First-principles data

Task: estimate the DFT (PBEsol) result for Bi1 Pd4 Pt4 in I4/mmm.
Answer: volume 15.7 Å³ per atom

Q: What does r2SCAN+D3(BJ) give for Bi1 Ge1 Te3 in P-31m?
A: The volume is 34.1 Å³ per atom.

Task: estimate the r2SCAN meta-GGA result for C1 Nb2 Sb1 in R-3m.
Answer: volume 16.2 Å³ per atom

Q: What does HSE06 hybrid DFT give for Be1 Cl3 Rb1 in Cmc21?
A: The volume is 28.7 Å³ per atom.

Q: What does r2SCAN+D3(BJ)-ATM give for CaTa2O6 in C2/m?
A: The volume is 13.6 Å³ per atom.
Measurements on CaTa2O6 (Pnma) find a volume of 12.41 Å³/atom (diffraction).

Q: What does DFT-LDA give for As4 Mg2 Si1 Sn1 in I-4?
A: The volume is 24.7 Å³ per atom.

Task: estimate the r2SCAN meta-GGA result for Ag2 Co3 Pd1 Sb6 in R-3.
Answer: volume 19.5 Å³ per atom

Task: estimate the MACE-MPA-0 (machine-learned potential) result for Si8 Ta6 Ti1 Zr3 in P1.
Answer: volume 16.6 Å³ per atom